When TiWRu3Ni3 [Pmm2] (+3% biaxial strain in the (100) plane) is calculated with DFT-PBE, the V/N is 13.4 A^3/atom.

When trigonal ZrGeSi<sub>2</sub>O<sub>8</sub> [P3m1] is calculated with rigid-ion Morse (force field), the V/N is 21.5 A^3/atom.

We ran DFT-PBE on orthorhombic SnIn<sub>2</sub>NiAu<sub>4</sub> [Pmm2] and found that its V/N is 20.3 A^3/atom.

We ran MACE-MPA-0 (machine-learned potential) on tetragonal SnFeCa<sub>2</sub>O<sub>6</sub> [P4/mmm] and found that its V/N is 12.5 A^3/atom.

When rutile hafnium oxide is calculated with DFT (LDA), the V/N is 12.2 A^3/atom. In experiments on HfO2 (P21/c), the volume is 11.53 Å³/atom (diffraction).

We ran GFN1-xTB (tight binding) on trigonal ordered In<sub>0.5</sub>Ga<sub>0.5</sub>As [P3m1] ((11-20) in-plane biaxial strain of +3%) and found that its V/N is 26.1 A^3/atom.

When tetragonal SrC2 [I4/mmm] is calculated with PBEsol+D4, the V/N is 18.2 A^3/atom. Experimentally, it has a volume of 19.09 Å³/atom (diffraction).

We ran DFT-PBEsol on tetragonal Cr<sub>2</sub>WTiC<sub>2</sub> [P4mm] and found that its V/N is 10.7 A^3/atom.